Computed values

HfNb$_{2}$N$_{3}$ [I4/mmm, no. 139]
functional: PBEsol
a-axis length: 3.121 Å
cell length c: 13.34 Å
mass density: 10.38 g/cm^3
average nearest-neighbor distance ⟨d$_{NN}$⟩: 2.172 Å
shortest N–neighbor distance in the first coordination shell: 2.164 Å
distance from nitrogen to the furthest atom in its first coordination sphere: 2.340 Å

Mg$_{3}$Zn$_{3}$SSe$_{5}$ [Cm, no. 8], biaxial ε$_{∥}$ = +2.25%, (001) plane
functional: PBE
theoretical energy band gap: 1.4 eV

Ba$_{8}$NBi$_{4}$F [C2/m, no. 12], +0.5% strain applied along the [001] axis
functional: LDA
a-axis length: 18.91 Å
lattice constant b: 5.277 Å
cell length c: 10.57 Å
mass density: 6.455 g/cm^3
average nearest-neighbor distance ⟨d$_{NN}$⟩: 2.988 Å
shortest Bi–neighbor distance in the first coordination shell: 3.388 Å

wurtzite aluminum nitride, -0.75% strain applied along the [11$\bar{2}$0] axis
functional: PBEsol
remark: without LO-TO splitting
highest phonon wavenumber at q = 0 (without LO–TO splitting): 717 cm-1
measured: AlN (F-43m): highest zone-centre phonon 646 cm⁻¹ (film, infrared spectroscopic ellipsometry)